WC run on ZrGa (Pnma) finished: calculated band gap = 0.00 eV
GFN1-xTB (tight binding) run on hexagonal NbWS4 (niobium tungsten sulfide) (P-6m2), under uniaxial strain of -1% in the [11-20] direction finished: volume = 16.7 Å³ per atom
PET-OMAD-S (machine-learned potential) run on Ti3TaSi2Ge2 (Pmmm) finished: volume = 15.2 Å³ per atom
PBEsol run on trigonal ordered Hf0.5Ti1.5NbN3 (P3m1), under an applied pressure of 4 GPa finished: change in volume = -1.274 %
PBE run on FeB-type TiSi (Pnma) finished: energy of formation = -0.77 eV per atom [measured: formation enthalpy = -159 kJ/mol]
MACE-MPA-0 (machine-learned potential) run on hexagonal AlC (aluminum carbide) (P6_3/mmc) finished: energy of formation = 0.41 eV per atom
PBEsol run on tetragonal RhCo intermetallic (P4/mmm) (remark: doubtful: a missing or small moment may come from starting with too little spin, or none) finished: density of states within about 0.4 eV of the Fermi level = 1.735 states/eV per atom
PBE run on tetragonal YC2 (I4/mmm), (100) biaxial strain, ε = +2% finished: lattice constant c = 6.315 Å, density = 4.354 g/cm³, mean distance to the nearest neighbour = 1.706 Å, shortest distance from C to its first shell of neighbours = 1.306 Å, longest distance from C to its first shell of neighbours = 1.306 Å, strain normal to the (100) plane = -1.123 % [measured: unstrained YC2 (CaC2 type, I4/mmm): a = 3.664, c = 6.169 Å (297 K, neutron diffraction), density = 4.528 g/cm³]
LDA run on tetragonal ordered Sn0.1Si0.4Ge0.5 (I-4), +1.6% uniaxial deformation along [001], cell otherwise fixed finished: calculated band gap = 0.46 eV
r2SCAN run on cubic Ti (Im-3m) finished: volume = 17.2 Å³ per atom [measured: volume = 17.68 Å³/atom (298 K, diffraction)]
r2SCAN run on tetragonal Ni5Hg4Ga intermetallic (P4/m) finished: density of states within about 0.2 eV of the Fermi level = 0.554 states/eV per atom
MACE-MPA-0 (machine-learned potential) run on NaMg14Ta (P-6m2) finished: bulk modulus = 39 GPa
GFN1-xTB (tight binding) run on trigonal ordered WS1.5Se0.5 (P-3m1), P-3m1 atomic arrangement with 5% mixed pairs (remark: doubtful: it relaxed to a cell whose proportions differ from the given one's by over 8%) finished: energy relative to the P-3m1 order with 20% unlike pairs = 2.854 meV/atom
B3LYP run on zincblende InSb (F-43m), under an applied pressure of 2 GPa (remark: doubtful: the run may have ended in a false, metastable or unconverged electronic or spin state) finished: calculated band gap = 0.00 eV [measured: InSb (F-43m) at ambient pressure: band gap = 0.17 eV (298 K)]
optB88-vdW run on monoclinic ordered Hf0.5Ti0.5VN2 (P2/m) finished: density of states within about 0.2 eV of the Fermi level = 0.556 states/eV per atom
PBEsol run on Li3N (P6/mmm) (remark: without LO-TO splitting) finished: top optical phonon = 687 cm⁻¹